## Nb3Ru5Cu4 (space group Pmmm)
r²SCAN+rVV10 results
ΔHf: -0.1 eV atom⁻¹

## Cu2CaGeTe4 (space group C2)
MACE-MPA-0 (machine-learned potential) results
average volume per atom: 32 Å³ per atom

## ZnTe (space group F-43m)
DFT (PBEsol) results
average volume per atom: 28 Å³ per atom
observed: volume = 28.08 Å³/atom (diffraction)

## GeSi8C (space group R3m)
DFT (PBEsol) results
softest optical mode frequency at q = 0 (negative if unstable): 68.05 cm-1

## PbPo (space group F-43m)
HSE06 hybrid DFT results
ΔHf: -0.1 eV atom⁻¹

## CdSnO3 (space group R32)
DFT (PBEsol) results
softest optical mode frequency at q = 0 (negative if unstable): 80.16 cm-1

## BeCdZnSe3 (space group Imm2), -1.2% uniaxial strain parallel to [010]
DFT-LDA results
energy difference ΔE with respect to the unstrained lattice: 0.841 meV atom⁻¹
uniaxial stress σ (positive in tension): -0.969 GPa

## In2MnZnF6 (space group Fm-3m), -3% uniaxial strain parallel to [110]
DFT (PBEsol) results
total magnetic moment per atom: 0.5 Bohr magnetons per atom

## PuIn3 (space group P4/mmm)
PBEsol+SOC results
remark: not the ground state
average DOS within approximately ±0.4 eV of the Fermi level: 1.605 states/eV per atom
maximum spin magnetic moment on a single atom: 4.790 μ_B
maximum magnitude of the site-projected orbital moment: 2.731 μ_B

## BiAsSb2S3Te3 (space group Pm), on the lattice of ScBiSb2S3Te3
MN12-SX results
calculated Eg (direct): 0.354 eV
median optical transition energy: 2.607 eV

## Rb2PbBr4 (space group C2/m), lattice parameters set to Rb2PbI4 values
r2SCAN meta-GGA results
mean NN distance: 3.188 Å
mean first-shell distance at the Br site: 3.117 Å

## CaSiH6 (space group R-3)
r2SCAN meta-GGA results
average volume per atom: 9 Å³ per atom